Task: estimate the PET-OMAD-S (machine-learned potential) result for TiNbN2 (P-6m2) (+3% uniaxial strain along [0001]).
Answer: volume per atom 10.0 A^3/atom

Task: estimate the GW (G₀W₀@PBE) result for half-Heusler LiMgP (F-43m) (+0.5% uniaxial strain along [110]).
Answer: computed band-gap energy 2.32 eV
Measurements on unstrained LiMgP (F-43m) find an optical gap of 2.43 eV (taken as a direct gap, at an unstated temperature).

Task: estimate the DFT-PBEsol result for zinc metagermanate (C2/m) (in the ZnSnO₃ lattice).
Answer: avg. NN distance rNN 1.981 Å and ⟨d⟩ from the Ge site to its 6 NNs 2.042 Å

Task: estimate the DFT-PBE result for titanium orthosilicate (F4̄3m).
Answer: electron effective mass 3.79 m0